compound & symmetry & functional & result & measured \\
\hline
orthorhombic bismuth oxide iodate & No. 29 & DFT-r2SCAN & cell parameter a 5.661 Å; b lattice parameter 11.112 Å; cell length c 5.739 Å & a = 5.658, b = 11.039, c = 5.748 Å (296 K, diffraction, on the paper's own axes) \\
long-period superstructure epsilon-Cu$_{3}$Sn & - & vdW-DF3-opt2 & cell parameter a 5.528 Å; b lattice parameter 48.373 Å; cell length c 4.279 Å & a = 5.52, b = 47.79, c = 4.333 Å (293 K, diffraction, on the paper's own axes) \\
galena (PbS) & Fm-3m & DFT-HSE06 & cell parameter a 5.969 Å & a = 5.936 Å (galena) \\
cubic perovskite calcium titanium oxide & - & r2SCAN+rVV10 & cell parameter a 3.844 Å & a = 3.81 Å (perovskite (E2_1), indexed as cubic perovskite type) \\